Simulation summary

GdHBr2 (space group P63/mmc), on the lattice of ErHBr2 by PBEsol+U+SOC -> maximum local spin moment 6.833 Bohr magnetons, largest absolute orbital contribution to an atom's magnetic moment 0.007 Bohr magnetons
strontium manganese oxide Sr2MnO3 (space group Immm, #71), -1% uniaxial deformation along [010] by MS1 (remark: doubtful: the cells may be in different spin or electronic states, so their differences needn't come from the stated change) -> maximum local spin moment 2.790 Bohr magnetons
CaInVF6 (space group P312), -2.25% uniaxial strain along [0001] by HSE06 -> maximum local spin moment 1.663 Bohr magnetons, total energy per atom referenced to zero strain 0.603 meV/atom, uniaxial stress (+ tensile, − compressive) -0.448 GPa
LiFeI4 (space group I-4) by TASK -> maximum local spin moment 3.855 Bohr magnetons
molybdenum tribromide (MoBr3) (space group R-3c, #167) by r²SCAN+rVV10 (remark: not the ground state) -> maximum local spin moment 2.424 Bohr magnetons
Mg4MnSe2Te3 (space group Imm2, #44) by PBEsol (remark: not the ground state) -> maximum local spin moment 4.356 Bohr magnetons
cesium rubidium manganese oxide CsRb2MnO4 (space group I-4, #82), in the CsRb2ReO4 lattice by r²SCAN+rVV10 -> maximum local spin moment 1.558 Bohr magnetons
PrOF (space group P4/nmm, #129) by HSE06 -> maximum local spin moment 1.903 Bohr magnetons
manganese iron molybdenum oxide Mn2FeMoO6 (space group R3, #146) by HSE06 (remark: doubtful) -> maximum local spin moment 4.222 Bohr magnetons; vs measured: ordered moment 3.8 μB (for Mn, 10 K, powder neutron diffraction)
lanthanum chromium molybdenum oxide La2CrMoO8 (space group C2, #5), +2% uniaxial deformation along [001] by TM -> maximum local spin moment 1.682 Bohr magnetons
MnCN2 (space group P-6m2) by PBEsol+SOC -> maximum local spin moment 4.281 Bohr magnetons, largest absolute orbital contribution to an atom's magnetic moment 0.001 Bohr magnetons
indium manganese cadmium fluoride In2MnCdF6 (space group Fm-3m, #225), in the In2MnZnF6 lattice by rev-vdW-DF2 -> maximum local spin moment 4.449 Bohr magnetons
strontium iridium bismuth oxide Sr2IrBiO6 (space group P-1, #2), in the Ba2IrBiO6 lattice by HSE06 -> maximum local spin moment 1.058 Bohr magnetons
Rb2V2Br5Cl (space group Amm2, #38) by r²SCAN (remark: not the ground state) -> maximum local spin moment 2.618 Bohr magnetons
MgCo5 intermetallic (space group P-62m, #189), in the MgRh5 lattice by r²SCAN (remark: doubtful: a control may not isolate what it is meant to, or may not be quite as described) -> maximum local spin moment 2.046 Bohr magnetons
ilmenite nickel titanate (space group R-3, #148), +3% uniaxial deformation along [1-100] by PBEsol (remark: not the ground state) -> maximum local spin moment 1.507 Bohr magnetons, total energy per atom referenced to zero strain 5.974 meV/atom, uniaxial stress (+ tensile, − compressive) 6.562 GPa; vs measured: unstrained NiTiO3 (trigonal, R-3): ordered moment 2.2 μB (for Ni, 4.2 K)
gadolinium oxyfluoride (GdOF) (space group R-3m, #166) by LDA -> maximum local spin moment 6.888 Bohr magnetons
NiAlF6 (space group C2/m), on the lattice of PtAlF6 by HSE06 -> maximum local spin moment 0.970 Bohr magnetons
stranskiite (CuZn2As2O8) by PBEsol -> maximum local spin moment 0.616 Bohr magnetons
cesium hexafluoroosmate(V) (CsOsF6) (space group R-3m, #166) by mBJ -> maximum local spin moment 2.596 Bohr magnetons
Mn2SnS4 (space group Cmmm), +1.5% shear strain between [010] and [100] by OFR2 -> maximum local spin moment 4.289 Bohr magnetons
copper chromium scandium oxide Cu2CrScO4 (space group C2/m, #12) by AM05+U -> maximum local spin moment 3.037 Bohr magnetons
SrCuO6I (space group P312, #149), +1.5% uniaxial deformation along [1-100] by AM05 -> maximum local spin moment 0.000 Bohr magnetons
manganese metasilicate (MnSiO3) (space group R-3, #148), (0001) in-plane biaxial strain of +0.8% by PBEsol+U -> maximum local spin moment 4.604 Bohr magnetons
NiAu2F8 (space group C2/m) by rVV10 -> maximum local spin moment 1.638 Bohr magnetons
L12 CoPt3, +3.6% shear deformation between [110] and [001] by r²SCAN -> maximum local spin moment 2.282 Bohr magnetons, total energy per atom referenced to zero strain 7.238 meV/atom, shearing stress 4.457 GPa; vs measured: unstrained CoPt3 (Pm-3m): ordered moment 1.64 μB (for Co, polarized neutron diffraction)
vanadium gallium oxide V3GaO6 (space group R3, #146) by HISS -> maximum local spin moment 1.682 Bohr magnetons
VTe2 (space group R3m) by HSE06 -> maximum local spin moment 1.498 Bohr magnetons
lithium iron tin oxide LiFeSn2O6 (space group R3, #146) by WC (remark: not the ground state) -> maximum local spin moment 3.784 Bohr magnetons
wolframite-type NiMoO4 (space group P2/c), -3% biaxial strain in the (001) plane, other dimensions held by r²SCAN+rVV10 (remark: not the ground state) -> maximum local spin moment 1.596 Bohr magnetons, total energy per atom referenced to zero strain 24.72 meV/atom, mean in-plane stress (negative in compression) -13.73 GPa; vs measured: unstrained NiMoO4 (C2/m): ordered moment 1.45 μB (for Ni, 1.5 K, neutron powder diffraction)
lithium strontium copper fluoride LiSrCuF6 (space group P312, #149), +1.5% uniaxial deformation along [1-100] by r²SCAN -> maximum local spin moment 1.237 Bohr magnetons, total energy per atom referenced to zero strain 0.498 meV/atom, uniaxial stress (+ tensile, − compressive) 0.814 GPa
ZnCrF6 (space group R-3) by HSE06 -> maximum local spin moment 1.735 Bohr magnetons